Formula	Symmetry	System	Theory	Remark	Result	experiment
LaF₃ (lanthanum fluoride)	P6₃/m	-	PET-OMat-S+D3(BJ) (machine-learned potential)	-	mean atomic volume 16.4 Å3/atom	LaF3 (P-3c1): volume 13.74 Å³/atom (diffraction)
AuLaS₂	Pnnm	-	vdW-DF	-	ΔEf -1.57 eV per atom	-
NbOBrI₂	C2/m	P = 4 GPa	HSE06+D3	-	calculated band gap 1.48 eV	-
BaPbSn2O6	Pmm2	-3% biaxial strain in the (010) plane	GGA-PBEsol	doubtful	hole eff. mass (directional harmonic avg.) 1.350 m₀	-
Nb2TaMo6	C2/m	-	r²SCAN	-	minimum distance from Mo to its nearest neighbors 2.742 Å; first-shell Mo bond distance (max.) 2.787 Å	-
Cd₄PbS₃Te₂	I4/mmm	-	GGA-PBEsol	-	ΔEf -0.38 eV per atom	-
AsSI (arsenic sulfoiodide)	P1̄	-	rVV10	-	minimum optical phonon frequency ω_min at the Γ point (imaginary modes negative) 53.71 cm^-1	-
Ba2HgSbBi	Cmc21	-	r²SCAN	-	mean atomic volume 39.1 Å3/atom	-
corundum-type indium oxide	-	-	HSE	doubtful: the differences between the cells may be largely numerical noise or rounding	effective mass of electrons 0.20 m₀	In2O3 (Ia-3): electron mass 0.3 m_e (density-of-states)
GeBiSbS₄	-	sheet	optB88-vdW	-	calculated band gap 0.70 eV	-
TaNbC2	P-3m1	at 8 GPa	r²SCAN	doubtful	DOS within ~0.2 eV of EF 0.451 states/eV per atom	-
Pb₅AuSc	P4/mmm	-	PET-OMAD-S (machine-learned potential)	-	elastic stiffness coefficient c11 50.30 GPa; elastic stiffness coefficient c12 55.59 GPa; elastic stiffness coefficient c13 48.77 GPa; elastic stiffness coefficient c33 63.24 GPa; elastic stiffness coefficient c44 2.74 GPa	-
TiMn₂NiO₆	R3	-	GGA-PBEsol	-	ΔEf -1.89 eV per atom	-
D022 niobium trialuminide	I4/mmm	biaxial ε∥ = +1%, (110) plane	PBEsol+DMFT	-	maximum dynamically screened moment of a d shell in the paramagnetic state 0.030 μB; instantaneous d-shell moment (maximum over sites) 1.702 μB; quasiparticle mass enhancement 1.086	-
YNiSi	I41md	-	GGA-PBEsol	-	ΔEf -0.85 eV per atom	-
2H-zinc sulfide	-	biaxial ε∥ = -3%, (112̄0) plane	GGA-PBEsol	-	minimum optical phonon frequency ω_min at the Γ point (imaginary modes negative) 62.08 cm^-1	-
In₃Ni₂Co	P4/mmm	-	OFR2	-	ΔEf -0.05 eV per atom	-
CdCu₂O₄	I4₁/a	biaxial ε∥ = +1.5%, (001) plane	MACE-MPA-0 (machine-learned potential)	-	elastic strain energy 2.659 meV per atom; avg. in-plane stress (+ = tension) 2.423 GPa	-
W₂C (ditungsten carbide)	P3̄1m	-	r²SCAN	-	DOS within ~0.2 eV of EF 0.549 states/eV per atom	-
C₁₈H₁₂P₄	P1̄	-	r2SCAN+D3(BJ)	-	calculated minimum direct energy gap 0.908 eV	-
SbSe₂	R3̄m	-	HSE06+D3(BJ)	-	ΔEf -0.14 eV per atom	-
ordered Si₀.₅Sn₀.₅	P6₃mc	-	GGA-PBEsol	-	mean atomic volume 26.9 Å3/atom	-
AlGa₅Co₆	Cmmm	-	MACE-MPA-0 (machine-learned potential)	-	ΔEf -0.35 eV per atom	-
NiNb₂O₆ (nickel niobate)	P4̄2₁m	-	r²SCAN	-	ΔEf -2.58 eV per atom	-
AuCuNiSr	Pm	biaxial ε∥ = -0.5%, (100) plane	r²SCAN	-	DOS within ~0.2 eV of EF 0.457 states/eV per atom; elastic strain energy 0.397 meV per atom; avg. in-plane stress (+ = tension) -0.549 GPa	-
C₄H₄O₂	P1̄	P = 2 GPa	MN15-L	doubtful	effective mass of electrons 1.95 m₀	-
GeIn2Te4	I-4	-	PET-MAD-S 1.6 (machine-learned potential)	without LO-TO splitting	highest Γ-point phonon frequency 166 cm^-1	-
C₁₁H₇N	P2₁	-	r2SCAN+D3(BJ)	-	effective mass of electrons 2.99 m₀	-
Cu₂Fe	Fmmm	+1.5% biaxial strain parallel to (001), zero out-of-plane strain	GGA-PBEsol	not the ground state	total magnetic moment per atom 0.00 μB/atom	-
antiperovskite SnBa₃O	-	-1.5% [001] uniaxial strain	GGA-PBEsol	-	mean atomic volume 31.0 Å3/atom	unstrained SnBa3O (Pm-3m): volume 32.34 Å³/atom (diffraction)
Cu₄IrMo	F4̄3m	-	AM05	-	DOS within ~0.2 eV of EF 0.741 states/eV per atom	-
AlMgYLa	P4mm	-	LDA	-	DOS within ~0.2 eV of EF 0.886 states/eV per atom; avg. Fermi velocity vF 2.158 10⁵ m/s	-